{"formula": "monoclinic BaSr3Sn2O8", "sg": "Cm", "xc": "LDA", "remark": "doubtful: it includes the strain energy of another functional's geometry", "formation energy from the elements [eV/atom]": -2.88}
{"formula": "rhombohedral CdGaSbSe", "sg": "R3m", "xc": "r²SCAN", "formation energy from the elements [eV/atom]": -0.48}
{"formula": "monoclinic La2AgF8", "sg": "C2/m", "xc": "GGA-PBEsol", "formation energy from the elements [eV/atom]": -3.23}
{"formula": "orthorhombic Sc3AlO6", "sg": "Cmc2_1", "xc": "GGA-PBEsol", "formation energy from the elements [eV/atom]": -3.43}
{"formula": "orthorhombic ScIn2Te4", "sg": "Imma", "xc": "BEEF-vdW", "remark": "doubtful: it includes the strain energy of another functional's geometry", "formation energy from the elements [eV/atom]": -0.56}
{"formula": "orthorhombic Pd4Pt2Ge3", "sg": "Amm2", "xc": "HSE06", "formation energy from the elements [eV/atom]": -0.70}
{"formula": "orthorhombic Hf2TaCo4Ge2Si2", "sg": "Imm2", "xc": "r²SCAN", "formation energy from the elements [eV/atom]": -0.60}
{"formula": "monoclinic Tl3AsSe2S", "sg": "Cm", "xc": "PET-OMAD-S (machine-learned potential)", "formation energy from the elements [eV/atom]": -0.26}
{"formula": "Sn6PbGeSi4", "sg": "C222", "xc": "PET-OMat-S (machine-learned potential)", "formation energy from the elements [eV/atom]": 0.17}
{"formula": "tetragonal Pb3Sn2S3Se2", "sg": "I4mm", "xc": "r²SCAN", "formation energy from the elements [eV/atom]": -0.57}
{"formula": "Ni3V2O8", "sg": "Cmce", "xc": "TM", "remark": "doubtful: it includes the strain energy of another functional's geometry", "formation energy from the elements [eV/atom]": -1.72}
{"formula": "tetragonal Rb5Cl4I", "sg": "I4/mmm", "xc": "GGA-PBEsol", "formation energy from the elements [eV/atom]": -1.88}
{"formula": "orthorhombic HfZrCu3", "sg": "Cmcm", "xc": "r2SCAN+SOC", "formation energy from the elements [eV/atom]": -0.13}
{"formula": "triclinic Ru4TaNb3C6", "sg": "P1", "xc": "HSE06", "formation energy from the elements [eV/atom]": -0.23}
{"formula": "Ge2BiSb3Te8", "sg": "Cm", "xc": "SCAN+rVV10", "remark": "doubtful: it includes the strain energy of another functional's geometry", "formation energy from the elements [eV/atom]": -0.07}
{"formula": "InGa4P4Sb", "sg": "Cm", "xc": "GGA-PBEsol", "formation energy from the elements [eV/atom]": -0.28}
{"formula": "tetragonal Cd5Se4Te", "sg": "I-4", "xc": "PET-OMat-S (machine-learned potential)", "formation energy from the elements [eV/atom]": -0.59}
{"formula": "trigonal Fe3Co5", "sg": "P3m1", "xc": "r²SCAN", "remark": "doubtful", "formation energy from the elements [eV/atom]": 0.07}
{"formula": "hexagonal Ti6SnSb2", "sg": "P-62m", "xc": "HSE06", "remark": "doubtful: it includes the strain energy of another functional's geometry", "formation energy from the elements [eV/atom]": -0.44}
{"formula": "BaSr2Pd", "sg": "Cmcm", "xc": "MACE-MPA-0 (machine-learned potential)", "formation energy from the elements [eV/atom]": -0.35}
{"formula": "Ba3In2Bi4", "sg": "C2/m", "xc": "GGA-PBEsol", "formation energy from the elements [eV/atom]": -0.67}
{"formula": "triclinic Ag2CdGeTe3S", "sg": "P1", "xc": "HSE06", "formation energy from the elements [eV/atom]": -0.30}
{"formula": "tetragonal CuGa4Al", "sg": "I4/mcm", "xc": "LDA", "remark": "doubtful: it includes the strain energy of another functional's geometry", "formation energy from the elements [eV/atom]": -0.04}
{"formula": "monoclinic Ba2Ca3Ag2", "sg": "C2/m", "xc": "r2SCAN+SOC", "formation energy from the elements [eV/atom]": -0.16}
{"formula": "monoclinic KYSiSe4", "sg": "P2_1", "xc": "r²SCAN", "formation energy from the elements [eV/atom]": -1.44}
{"formula": "tetragonal Ti4MnRh3", "sg": "P4/mmm", "xc": "PET-OMat-S (machine-learned potential)", "formation energy from the elements [eV/atom]": -0.68}
{"formula": "monoclinic CaGeO3", "sg": "C2/c", "xc": "HSE06", "formation energy from the elements [eV/atom]": -2.39, "experimental value": "CaGeO3 (P-1): formation enthalpy -1280 kJ/mol (298 K, thermochemical tables)"}
{"formula": "orthorhombic CdZn2Te3", "sg": "Imm2", "xc": "vdW-DF2", "remark": "doubtful: it includes the strain energy of another functional's geometry", "formation energy from the elements [eV/atom]": -0.45}
{"formula": "orthorhombic HfZrMn3Ge4", "sg": "Fmm2", "xc": "r²SCAN", "remark": "doubtful: it includes the strain energy of another functional's geometry", "formation energy from the elements [eV/atom]": -0.38}
{"formula": "monoclinic Hf2Zr2Nb3N7", "sg": "C2/m", "xc": "PET-OMat-S (machine-learned potential)", "formation energy from the elements [eV/atom]": -1.46}
{"formula": "monoclinic Bi3Sb3Te8", "sg": "C2/m", "xc": "AM05", "remark": "doubtful: it includes the strain energy of another functional's geometry", "formation energy from the elements [eV/atom]": -0.12}
{"formula": "tetragonal Ni5GaSe2", "sg": "I4/mmm", "case": "two-dimensional (2D) nanosheet, 1-layer-thick film", "xc": "r2SCAN+rVV10", "formation energy from the elements [eV/atom]": -0.31}